PET-MAD-S 1.6 (machine-learned potential) predicts that KTlPb2Cl6 [R3] has a volume per atom of 33.6 Å3/atom.
PBEsol gives FeCu2Ga4 [I4/mmm] a volume per atom of 13.7 Å3/atom.
HSE06 gives Hf3ScTi4Sb4 [I4mm] a volume per atom of 20.1 Å3/atom.
SevenNet-l3i5 (machine-learned potential) gives SnCSi [Imm2] a volume per atom of 17.3 Å3/atom.
PET-MAD-S 1.6 (machine-learned potential) predicts that GeSe2 [P41212] has a volume per atom of 27.6 Å3/atom.
r2SCAN predicts that TiO [P-6m2] has a volume per atom of 9.6 Å3/atom. As measured, TiO (Fm-3m) has a volume of 9.11 Å³/atom (diffraction).
SevenNet-l3i5 (machine-learned potential) gives CuIn3P2S2 [P-4m2] a volume per atom of 24.0 Å3/atom.
PBEsol predicts that LiAg2SbS4 [I-4] has a volume per atom of 22.5 Å3/atom.
HSE06+D3(BJ) predicts that LuBrI2 [P21/m] (+0.75% biaxial strain parallel to (010)) has a volume per atom of 34.6 Å3/atom.
r2SCAN0 predicts that In3AlAs3Sb [Pmm2] has a volume per atom of 28.0 Å3/atom.
TM gives ordered Hf1.5Ti0.5Pd [P4mm] (-1.6% biaxial strain parallel to (001)) a volume per atom of 18.1 Å3/atom.
r2SCAN predicts that Nb4Se3S [P-6m2] (at 15 GPa) has a volume per atom of 16.1 Å3/atom.
HSE06 predicts that CaV2O6 [C2/m] has a volume per atom of 15.1 Å3/atom.
PBEsol gives SrCuSeF [P4/nmm] (+1% [110] uniaxial strain) a volume per atom of 17.6 Å3/atom. Measurements on unstrained SrCuSeF (P4/nmm) find a volume of 18.25 Å³/atom (diffraction).
PBEsol predicts that VZrTaO6 [P42nm] has a volume per atom of 11.5 Å3/atom.
PBEsol predicts that HgSb2Se2Cl2 [C2/m] has a volume per atom of 27.3 Å3/atom.